ZnReF6 in R-3 by GGA-PBEsol => E_form -2.10 eV atom⁻¹
ZrTi4Fe5 in P4/mmm, #123, point defect Ti_Zr^×, vs. pure elements, 40 atoms/cell by GGA-PBEsol => formation energy E_f -0.58 eV
TaSn2 in P6222, (11-20) surface, 8.9 Å film by r²SCAN => DOS near EF (about ±0.2 eV) 0.518 states/eV per atom
(0 1 0) Sc3GaN4 surface in C2/m, #12, thickness t = 7.8 Å by HSE12+SOC => ionization potential 4.25 eV
L21 SmCu2In by GGA-PBEsol (remark: not the ground state) => atomic volume 18.4 Å³ per atom [experiment: volume = 19.07 Å³/atom (diffraction)]
(1 1 0) IrCo2Ga surface in F-43m, #216, thickness t = 8.2 Å by GGA-PBEsol => surface formation energy 2.05 J m-2
In4AlGaAs2Sb4 in C222, #21 by LDA => DOS near EF (about ±0.4 eV) 0.417 states/eV per atom
LaNiO6At in P312, #149, point defect At_i^×, supercell size: 27 atoms by PBEsol+SOC => theoretical E_gap (HOMO-LUMO) 0.000 eV
TiNb2Si2 in P4/mbm, Al substituting for Si, 1 in 12 by rev-vdW-DF2 => DOS near EF (about ±0.4 eV) 0.368 states/eV per atom
La2Y3Pt2 in P-1, #2 by r²SCAN => atomic volume 28.6 Å³ per atom
(0 0 1) ZrTiN surface in C2/m, #12, thickness t = 4.9 Å by PBEsol+DMFT => max. long-lived d moment (PM state) 0.156 μ_B, largest instantaneous d-shell magnetic moment 1.474 μ_B
SrAgBi in F-43m, (110) surface, 12.5 Å film by HSE => electron affinity 3.35 eV